With PBEsol+U+V, we obtain for CsNi3F12 in P-3 (element: Ni) a mean U_LR of 8.42 eV, a mean linear-response V (metal–ligand) of 1.28 eV and a d character of the VBM (PBEsol+U+V) of 1 %. Calculations on MnFeTeO6 in P42nm, #102 with r2SCAN+U yield a volume of 10.9 Å³/atom. With DFT (PBE), we obtain for Cs8Te in Fm-3m, #225 (non-spin-polarized) a volume of 104.7 Å³/atom. With r2SCAN meta-GGA, we obtain for Sc2TaCu2P4 in P-3m1, #164 a shear elastic modulus of 74 GPa and a Young's modulus E of 185 GPa. Calculations on Sn2OF5 in C2/m with DFT (PBE) yield a magnetic moment per atom of 0.00 μB/atom. Calculations on NaCd4P3 in R-3m, #166 with r2SCAN meta-GGA yield a magnetic moment per atom of 0.00 μB/atom. With r2SCAN+U, we obtain for CaMn(CO3)2 in R-3 a ρ of 3.18 g cm⁻³ and a ΔE vs. competing phases of -1 meV/atom. Experimentally, it has a density of 3.12 g/cm³ (kutnahorite, dolomite type, specific gravity). With r2SCAN meta-GGA, we obtain for SrLa2Sc2O7 in I4/mmm, #139 a magnetic moment per atom of 0.00 μB/atom. Calculations on CsNaCu6S4 in C2/m, #12 with r2SCAN meta-GGA yield a volume of 18.3 Å³/atom. Calculations on BiPdSe in P213, #198 with r2SCAN meta-GGA yield a magnetic moment per atom of 0.00 μB/atom. With r2SCAN+U, we obtain for PbMnTeO6 in P312, #149 a ρ of 6.57 g cm⁻³ and a ΔE vs. competing phases of -54 meV/atom. Measurements on PbMnTeO6 (kuranakhite, orthorhombic) find a density of 6.66 g/cm³ (X-ray density). With r2SCAN+rVV10, we obtain for CsHgF in P4/nmm a calculated minimum direct band gap of 1.94 eV. With HSE06 hybrid DFT, we obtain for K2CoO3 in Cmce, #64 a calculated minimum direct band gap of 3.15 eV and a ρ of 2.97 g cm⁻³. With r2SCAN meta-GGA, we obtain for Mn2Co4SbAs in P4/mmm a ρ of 8.96 g cm⁻³, a ΔE vs. competing phases of 40 meV/atom, a crystal binding energy relative to isolated atoms of 4.01 eV atom⁻¹ and a total density of states (TDOS) at E_F of 0.22 per eV per atom. Calculations on CoV2O4 in Fd-3m with r2SCAN meta-GGA yield a ρ of 5.14 g cm⁻³, a ΔE vs. competing phases of 13 meV/atom, a crystal binding energy relative to isolated atoms of 5.89 eV atom⁻¹ and a total density of states (TDOS) at E_F of 0.57 per eV per atom. Measurements on CoV2O4 (Fd-3m) find a density of 4950 kg/m³, or 4.95 g/cm³. With r2SCAN+rVV10, we obtain for BeGaReO6 in P21, #4 a volume of 13.2 Å³/atom. With HSEsol, we obtain for Cs2Si2S5 in C2/c, #15 a formation energy per atom of -1.15 eV atom⁻¹. With r2SCAN meta-GGA, we obtain for Y6Fe7Al5 in R-3m, #166 a ρ of 5.34 g cm⁻³, a crystal binding energy relative to isolated atoms of 4.38 eV atom⁻¹ and a total density of states (TDOS) at E_F of 0.749 per eV per atom. With r2SCAN+U, we obtain for V2O5 in I213, #199 a formation energy per atom of -2.22 eV atom⁻¹. When V2O5 (Pmmn) is measured, the formation enthalpy is -373 kcal/mol, or -2.31 eV/atom (298 K). Calculations on Li7Pt2Ga in Imma, #74 with DFT (PBE) yield a volume of 15.2 Å³/atom. Calculations on RhGeSe in P21/c, #14 with r2SCAN meta-GGA yield a formation energy per atom of -0.50 eV atom⁻¹. Calculations on CaTiO3 in R-3, #148 with r2SCAN meta-GGA yield a magnetic moment per atom of 0.00 μB/atom. With r2SCAN+D4, we obtain for Sb2Te3 in P4/nmm a volume of 30.7 Å³/atom. Experimentally, Sb2Te3 (R-3m) has a volume of 31.97 Å³/atom (302 K, diffraction). With DFT (PBE), we obtain for Cs2KLuF6 in Fm-3m a formation energy per atom of -3.31 eV atom⁻¹. With HSE06 hybrid DFT, we obtain for Ca4BiBr5 in C2/m, #12 a calculated band gap of 1.79 eV. Calculations on wurtzite LiBr with r2SCAN+D4 yield a volume of 24.7 Å³/atom. Experimentally, LiBr (Fm-3m) has a volume of 20.81 Å³/atom (diffraction). Calculations on Hf3Ta2N4 in R-3m, #166 (non-spin-polarized) with r2SCAN meta-GGA yield a volume of 12.2 Å³/atom. With r2SCAN+U, we obtain for Zn2CoSbO6 in R3 a ρ of 6.59 g cm⁻³. Calculations on Rb2ThF6 in P-62m, #189 with HSE06 hybrid DFT yield a calculated minimum direct band gap of 8.74 eV, a ρ of 5.40 g cm⁻³ and a ΔE vs. competing phases of -20 meV/atom. With r2SCAN meta-GGA, we obtain for ThAlSi in P-6m2, #187 a ρ of 7.29 g cm⁻³, a crystal binding energy relative to isolated atoms of 5.32 eV atom⁻¹ and a total density of states (TDOS) at E_F of 0.952 per eV per atom. With r2SCAN+rVV10, we obtain for Ba2EuBiO6 in R-3, #148 (remark: the magnetic order is undecided) a magnetic moment per atom of 0.60 μB/atom. Calculations on GaCrSe3 in C2/m with DFT (PBE) yield a calculated band gap of 0.37 eV.